First-principles data

Al4P2AsSb in Pmm2 (-2% biaxial strain in the (010) plane) was studied in PBEsol, where its lowest Γ-point phonon frequency excluding acoustic modes (imaginary reported as negative) equals 64.30 1/cm. Within PBEsol, ZnTe in P63mc (-1% uniaxial strain along [0001]) is found to have an energy relative to the unstrained structure of 0.860 meV atom⁻¹ and a longitudinal stress in uniaxial tension (+) or compression (−) of -0.858 GPa. AgAu3S2 in C2/m was studied in PBE (remark: doubtful: the gap is so narrow that the bands may be inverted), where its electron effective mass m* equals 0.30 m0. In3GaSbAs3 in R3m (+1% biaxial strain in the (0001) plane) was studied in LDA, where its energy relative to the unstrained structure equals 2.092 meV atom⁻¹ and its ⟨σ_∥⟩ (tension positive) equals 1.182 GPa. Mg2CdZnO4 in P3m1 (+4.5% shear strain between [1-100] and [0001]) was studied in PBEsol (remark: without LO-TO splitting), where its highest-frequency Γ mode without LO–TO splitting equals 620 1/cm. Within PBEsol, Sc2InAl2N5 in R-3m (+4.5% biaxial strain in the (0001) plane, other dimensions held) is found to have an electron effective mass m* of 0.43 m0. Na2Te in P63/mmc (at 0.5 GPa) was studied in PBE, where its bulk modulus B_0 equals 23 GPa. Within MACE-MPA-0 (machine-learned potential), La2FeZrS6 in Fm-3m is found to have a lowest Γ-point phonon frequency excluding acoustic modes (imaginary reported as negative) of -166.2 1/cm. LiGaGe in P63mc was studied in PBEsol, where its mean atomic volume equals 17.2 Å^3/atom. Experiment gives it a volume of 17.07 Å³/atom (diffraction). BaPt5 in P6/mmm (+0.75% biaxial strain in the (0001) plane) was studied in SCAN, where its D(E) averaged from about 0.2 eV below to about 0.2 eV above E_F equals 0.514 states/eV per atom. Within PBE, TiMoSi2 in Pmmm is found to have a formation energy from the elements of -0.32 eV/atom. AuCuSn8 in C222 (+0.5% biaxial strain in the (001) plane) was studied in optB88-vdW, where its calculated E_g equals 0.00 eV. Within PET-OMAD-S (machine-learned potential), K2AgBi in Cmcm (+0.75% uniaxial strain along [100]) is found to have an energy relative to the unstrained structure of 0.198 meV atom⁻¹ and a longitudinal stress in uniaxial tension (+) or compression (−) of 0.239 GPa. HfSn3O8 in Pm (+1.6% uniaxial strain along [100], other dimensions held) was studied in PBE, where its average nearest-neighbor distance equals 1.995 Å, its min. O–1NN distance equals 1.927 Å and its largest O–ligand distance in the first coordination shell equals 2.159 Å. C36 Laves phase NbCo2 (+1.6% uniaxial strain along [1-100]) was studied in PBEsol, where its mean atomic volume equals 12.3 Å^3/atom. Measurements on unstrained NbCo2 (Fd-3m) find a volume of 12.95 Å³/atom (diffraction). Within MACE-MPA-0 (machine-learned potential), GaAl2Sb3 in Imm2 (-2% uniaxial strain along [010]) is found to have an energy relative to the unstrained structure of 2.659 meV atom⁻¹ and a longitudinal stress in uniaxial tension (+) or compression (−) of -1.424 GPa.